Simulation summary

crystal	symmetry	theory	result	lab value
Ca2GeTe4	Pnma	HSE06	computed band gap 1.53 eV	-
magnesium tungstate (MgWO4)	I4_1/amd	r²SCAN shifted to the HSE06 gap	ordinary index no at 589 nm (E ⊥ c) 1.93; refractive index along the c axis at 589 nm 1.99	MgWO4 (P2/c): refractive index 2.167 (at 1064 nm, greatest principal value, prisms)
Ru3Ca2O8	C2/m	r2SCAN	conduction-band density-of-states effective mass 7.6 m0; Nc at room temperature 5.3e+20 cm^-3; separation between the lowest conduction band and the next one of the same spin 0.09 eV; hole effective mass mh* 6.7 m0; valence-band density-of-states effective mass 14 m0; effective density of states in the valence band at room temperature 1.4e+21 cm^-3	-
Y2In2Al	C2/m	r2SCAN	elastic modulus c46 -2.0 GPa	-
Cu2NiF9	C2	r²SCAN+U	elastic modulus c11 115 GPa; elastic modulus c12 7.8 GPa; elastic modulus c13 64.0 GPa; elastic modulus c22 115 GPa; elastic modulus c23 67.5 GPa; elastic modulus c33 148 GPa	-
Sr3Mg2Bi4	C2/m	r²SCAN+rVV10	intraband plasma frequency 2.35 eV; root-mean-square Fermi velocity 3.37 ×10⁵ m/s; product of resistivity and mean free path 33.1 ×10⁻¹⁶ Ω m²; minimum plasma energy ħω_p 0.95 eV; largest principal plasma frequency 2.89 eV; ρ × λ (best axis) 21.6 ×10⁻¹⁶ Ω m²	-
GaZnNi2	P4/mmm	r2SCAN	interband ε2 at 3 eV 5.9; interband ε2 at 5 eV 9.1	-
Y10Ge3Bi3	P-62m	r2SCAN	Fermi-level density of states g(EF) in the presence of SOC 0.67 per eV per atom	-